Calculated properties

PBE run on NbMoAl6 (P4/mmm), Ge substituting for Al (next to 8 Al and 4 Mo), 1 in 24 finished: density of states within about 0.4 eV of the Fermi level = 0.385 states/eV per atom
MACE-MPA-0 (machine-learned potential) run on Ga2LaYO6 (R32, no. 155) finished: volume = 11.8 Å³ per atom
PBE run on CoCuGe2 (Pmn21, no. 31), (100) surface, film thickness 7.1 Å finished: density of states within about 0.4 eV of the Fermi level = 0.707 states/eV per atom
LDA run on Ag2PdSn (Pmmn), (100) surface, 9.2 Å film finished: surface energy = 1.06 J/m²
PBE run on Ca3MgO4 (Pm-3m, no. 221) (remark: doubtful: the cell and its end members may not have kept one structure) finished: energy of mixing from CaO and MgO in the Fm-3m structure = 97.69 meV/atom
LDA run on MgZn2Se3 (P3m1, no. 156), (11-20) surface, film thickness 4.1 Å finished: calculated band gap = 2.49 eV
PBE run on ReRu (P-3m1, no. 164), (10-10) surface, film thickness 9.5 Å finished: work function = 4.69 eV
PBE run on Ni3Te2 (P21/m, no. 11) finished: energy of formation = -0.16 eV per atom
LDA run on Mg3Au, slab model of the (0001) surface, roughly 8 angstroms thick finished: density of states within about 0.2 eV of the Fermi level = 0.386 states/eV per atom
SevenNet-0 (machine-learned potential) run on hcp silver, (0001) surface, film thickness 9.5 Å finished: surface energy = 0.73 J/m² [lab value: Ag (Fm-3m): mean surface energy = 1.12 J/m² (solid at melting point)]
r2SCAN run on ScInO3 (Pna21, no. 33) finished: mean distance from Sc to its 6 nearest neighbours = 2.138 Å
PBEsol run on Ag3Sb (Pmm2), Zn substituting for Ag (site 2 of 3), under -0.5% of biaxial strain in the (001) plane, 16.7% Zn finished: density of states within about 0.4 eV of the Fermi level = 0.283 states/eV per atom
PBEsol run on monoclinic HfO2 (P21/c) finished: volume = 11.3 Å³ per atom [lab value: volume = 11.53 Å³/atom (diffraction)]
PBEsol+D3(BJ) run on sodium bismuthide (Na3Bi) (Fm-3m, no. 225), Va_Na^{0} (next to 4 Bi and 4 Na), 32-atom simulation cell finished: calculated gap between filled and empty levels = 0.000 eV
LDA run on NaLiSiH6 (F-43m, no. 216), (110) surface, film thickness 10.0 Å (remark: doubtful: it includes the strain energy of another functional's geometry) finished: surface energy = 0.48 J/m²
LDA run on β-gallium selenide, two-dimensional crystal, 2 ML finished: mean electron mass = 0.13 electron masses
PBE run on cobalt (Co) (Fm-3m, no. 225) finished: volume = 11.0 Å³ per atom [lab value: volume = 11.13 Å³/atom (diffraction)]
optB88-vdW run on Pt4Te7S (P3, no. 143), Se_Te (site 2 of 3), sublattice concentration 1/21 finished: density of states within about 0.4 eV of the Fermi level = 0.372 states/eV per atom
HSE06 run on TaTe4, (110) film, about 9 Å thick (remark: doubtful) finished: work function = 4.04 eV
PBEsol run on stannite Cu2HgGeS4 (I-42m, no. 121), Al_Hg, biaxial ε∥ = +1.5% on (001), doping level 1/4 finished: substitution energy = -1.10 eV
PBE run on WMoC2 (P-3m1), B substituting for C, 1 in 18 finished: density of states within about 0.4 eV of the Fermi level = 0.337 states/eV per atom
vdW-DF-cx run on TiTa (Cmmm, no. 65), (010) surface, film thickness 4.6 Å (remark: doubtful: it includes the strain energy of another functional's geometry) finished: surface energy = 2.39 J/m²
HSEsol run on hafnium titanate (HfTiO4) (P-421m, no. 113) finished: calculated band gap = 3.93 eV [lab value: HfTiO4 (orthorhombic, Pbcn): optical gap = 3.42 eV (film, as deposited, indirect allowed transition, XPS Hf:Ti 0.48:0.52, optical absorption)]
optB88-vdW run on WMoS3Te (P3m1, no. 156) finished: calculated widest gap near the Fermi level = 0.300 eV, calculated gap between filled and empty levels = 0.300 eV
PET-OMAD-S (machine-learned potential) run on Mo3SeS5, two-dimensional crystal (remark: doubtful: the cell and its end members may not have kept one structure) finished: energy of mixing from MoSe2 and MoS2 as such sheets = -1.445 meV/atom
r2SCAN run on Rh (Fm-3m), (110) surface, 8.0 Å film finished: density of states within about 0.2 eV of the Fermi level = 1.482 states/eV per atom
PBE+D3(BJ) run on TaMoS4 (P-6m2, no. 187), Va_Ta^{0}, supercell size: 24 atoms, reference: pure elements finished: defect formation energy = 5.55 eV
PBE run on GeSiO4 (P21/c, no. 14) finished: volume = 8.9 Å³ per atom
LDA run on zinc-blende SiGe, (110) surface, film thickness: 13.9 Å, termination: H finished: surface energy relative to the bulk and H2 molecules = 0.193 J/m²
r2SCAN run on C1b MnPtSb, Sb_Mn^{0}, 24-atom simulation cell finished: density of states within about 0.4 eV of the Fermi level = 0.307 states/eV per atom, spin polarisation near the Fermi level = 24.26 %, net spin moment of the cell = 29.7 μB, largest spin moment on one atom = 4.146 μB
r2SCAN run on Ga2PSb (Pmc21, no. 26) finished: volume = 24.2 Å³ per atom
r2SCAN run on Ga2Al3PSb4 (R3m, no. 160) finished: energy of formation = -0.29 eV per atom